{"compound": "SnSi3C2Ge2", "space_group": "No. 35", "system": "pressure: 5 GPa", "method": "r2SCAN meta-GGA", "N(E) within ~0.2 eV of EF [states/eV per atom]": 0.190}
{"compound": "gallium selenide", "system": "atomically thin sheet, uniaxial strain εxx = +1.5%, x ∥ shortest lattice vector", "method": "GGA-PBEsol", "reciprocal of the direction-averaged inverse hole effective mass [m₀]": 2.906, "E_strain [meV atom⁻¹]": 1.325, "uniaxial stress (tension positive) [N/m]": 1.018}
{"compound": "Ta2NbC3", "space_group": "Amm2", "method": "SevenNet-0 (machine-learned potential)", "Voigt–Reuss–Hill shear modulus [GPa]": 108.8, "modulus of elasticity (Hill average) [GPa]": 287.1, "ν (Hill average)": 0.319, "longitudinal acoustic velocity (polycrystalline average) [km/s]": 5.945, "vt (polycrystal) [km/s]": 3.063, "Debye temperature from elastic constants [K]": 449.6}
{"compound": "Pb3Sn2Si3", "space_group": "No. 6", "system": "pressure: 1.5 GPa", "method": "GGA-PBE", "calculated Eg [eV]": 0.0}
{"compound": "TiSnPb2O6", "space_group": "No. 25", "method": "GGA-PBE", "cell volume per atom [Å3/atom]": 15}
{"compound": "L12 titanium trialuminide", "method": "GGA-PBEsol", "remark": "without LO-TO splitting", "top zone-centre optical mode [cm^-1]": 353}
{"compound": "gamma′-NiFe3N", "method": "DFT-LDA", "net magnetization [μB per atom]": 1.2, "experimental value": "saturation moment per atom = 1.43 μB (powder)"}
{"compound": "HfTiCN", "space_group": "No. 123", "system": "under biaxial strain of +1% in the (001) plane", "method": "GGA-PBE", "remark": "without LO-TO splitting", "top zone-centre optical mode [cm^-1]": 618}
{"compound": "2H-WSe2", "space_group": "P63/mmc", "system": "+3% uniaxial strain along [11-20], other dimensions held", "method": "CHGNet 0.3.0+D3(BJ) (machine-learned potential)", "lowest ω_opt(Γ) (< 0 if imaginary) [cm^-1]": 12.70}
{"compound": "Mn2Rb3O2F7", "space_group": "No. 15", "method": "r2SCAN meta-GGA", "net magnetization [μB per atom]": 0.4}
{"compound": "VLaO2S", "space_group": "No. 123", "method": "PET-OMat-S (machine-learned potential)", "stiffness matrix element C44 [GPa]": 23.67, "ν (Hill average)": 0.310, "longitudinal acoustic velocity (polycrystalline average) [km/s]": 6.004, "vt (polycrystal) [km/s]": 3.148, "Debye temperature from elastic constants [K]": 420.8}
{"compound": "InPdAg2Au", "space_group": "No. 160", "system": "under biaxial strain of -3.6% in the (0001) plane", "method": "r2SCAN meta-GGA", "lattice parameter a [Å]": 2.919, "c lattice constant [Å]": 35.21, "calculated density [g/cc]": 12.15, "average distance from each atom to its closest neighbor [Å]": 2.840, "shortest Au–neighbor distance in the first coordination shell [Å]": 2.919, "maximum first-shell Au–neighbour separation r_max [Å]": 3.024}
{"compound": "rocksalt lithium bromide", "space_group": "No. 225", "method": "DFT-LDA", "cell volume per atom [Å3/atom]": 19, "experimental value": "volume = 20.81 Å³/atom (diffraction)"}
{"compound": "tungsten trisulfide", "space_group": "No. 221", "method": "GGA-PBE", "calculated density [g/cc]": 4.531, "average distance from each atom to its closest neighbor [Å]": 2.341, "lattice parameter a [Å]": 4.682, "shortest W–X distance (X any atom) [Å]": 2.341}
{"compound": "Al3B2P2As3", "space_group": "No. 160", "system": "under biaxial strain of -1% in the (11-20) plane", "method": "MACE-MPA-0 (machine-learned potential)", "cell volume per atom [Å3/atom]": 19}
{"compound": "RuNbO4", "space_group": "Cmmm", "method": "GGA-PBE", "enthalpy of formation [eV per atom]": -1.8}
{"compound": "NaYF4", "space_group": "R-3m", "system": "at 7.5 GPa", "method": "DFT-LDA", "calculated direct band gap [eV]": 7.126}
{"compound": "PbGe3Se4", "space_group": "Cm", "method": "GGA-PBEsol", "shortest Se–neighbor distance in the first coordination shell [Å]": 2.633, "maximum first-shell Se–neighbour separation r_max [Å]": 3.139}
{"compound": "platinum monogermanide", "space_group": "No. 198", "method": "GGA-PBEsol", "enthalpy of formation [eV per atom]": -0.3, "experimental value": "PtGe (Pnma): formation enthalpy = -91 kJ/mol (by direct synthesis calorimetry)"}
{"compound": "Ir3CoZr4Sb4", "space_group": "No. 215", "method": "GGA-PBEsol", "remark": "without LO-TO splitting", "top zone-centre optical mode [cm^-1]": 245}
{"compound": "NiPt3Si4", "space_group": "No. 6", "method": "PET-OMat-S (machine-learned potential)", "remark": "without LO-TO splitting", "top zone-centre optical mode [cm^-1]": 427}
{"compound": "ZnCd4O5", "space_group": "No. 87", "method": "MACE-MPA-0 (machine-learned potential)", "enthalpy of formation [eV per atom]": -1.2}
{"compound": "SnZnO2", "space_group": "No. 74", "system": "pressure: 2 GPa", "method": "GGA-PBE", "calculated direct band gap [eV]": 1.633}
{"compound": "Pd2Ir2GeSi3", "space_group": "No. 6", "method": "GGA-PBEsol", "calculated density [g/cc]": 10.60, "average distance from each atom to its closest neighbor [Å]": 2.422, "lattice parameter a [Å]": 5.461, "b lattice parameter [Å]": 3.542, "c lattice constant [Å]": 6.108, "lattice parameter β (conventional cell) [degrees]": 90.59}